Simulation summary

At the HSE06+D3(BJ) level, triclinic C10H20MgO12 (P-1) (at 1 gigapascals) shows a V/N of 8.1 Å³ per atom. Experimentally, C10H20MgO12 (P-1) at ambient pressure has a volume of 8.84 Å³/atom (296 K, diffraction).
At the rVV10 level, CTe2 (Pbcn) (-0.8% biaxial strain in the (001) plane) shows a V/N of 33.4 Å³ per atom.
At the PBEsol level, monoclinic ordered In1.5Ga0.5S2Te (Cm) shows a V/N of 28.4 Å³ per atom.
At the r²SCAN level, tetragonal BaCdPt (P4/nmm) (-1.2% (001) biaxial strain) shows a V/N of 27.1 Å³ per atom.
According to PET-OMat-S (machine-learned potential), tetragonal Fe4CoPdNi2 (I4/mmm) has a V/N of 11.9 Å³ per atom.
According to PET-OMat-S (machine-learned potential), BaCaGeS4 (P21/m) (-2% uniaxial strain along [100]) has a V/N of 26.1 Å³ per atom.
According to r²SCAN, tetragonal Ti2CoN2 (I4/mmm) has a V/N of 10.0 Å³ per atom.
At the PET-MAD-S 1.6 (machine-learned potential) level, monoclinic Mo2WRu4Co (C2/m) (at 2.5 gigapascals) shows a V/N of 13.9 Å³ per atom.